DFT results

Crystal & Symmetry & System & Theory & Result & expt. \\
\hline
Mo2P & I4/mcm & - & r2SCAN meta-GGA & formation energy -0.3 eV per atom & - \\
rhombohedral Ag$_2$KPCl$_6$ & R3, #146 & - & r2SCAN meta-GGA & hole mass (harmonic mean over directions) 2.357 m_e & - \\
orthorhombic TiMgO$_3$ & Cmcm, #63 & in the MgSiO$_3$ lattice & SevenNet-0 (machine-learned potential) & shear modulus (Hill average) 84.69 GPa; Young's modulus (Hill average) 231.2 GPa; Poisson's ratio (Hill average) 0.365; longitudinal speed of sound in a polycrystal 9.136 km/s; transverse speed of sound in a polycrystal 4.216 km/s; elastic Debye temperature 696.3 K & unstrained TiMgO3 (R-3): Debye temperature = 687 K (from elastic constants, from the density and sound velocities measured by Liebermann); unstrained TiMgO3 (ilmenite structure, R-3): longitudinal speed of sound = 8.38 km/s (polycrystal), transverse speed of sound = 4.49 km/s (polycrystal) \\
NiS2 & P63mc & - & HSE06+D3(BJ) & bulk modulus 66 GPa & NiS2 (vaesite, Pa-3): bulk modulus = 109 GPa (linear P-V fit to 4 GPa, static compression) \\